rock-salt BaS [Fm-3m] was studied in GGA-PBEsol, where its V/N equals 32.2 Å^3/atom. As measured, it has a volume of 32.58 Å³/atom (diffraction).

Sn2AlCuP4 [I-4] was studied in mBJ, where its calculated lowest direct band-gap energy E_dir equals 1.253 eV.